Calculations on CaCuP [P63/mmc] (under uniaxial strain of +3% in the [0001] direction) with DFT-LDA yield a calculated VBM–CBM gap of 0.00 eV. As measured, CaCuP (hexagonal, planar Cu-P sheets, P63/mmc) has an optical gap of 2.5 eV (film, optical transmission and reflection).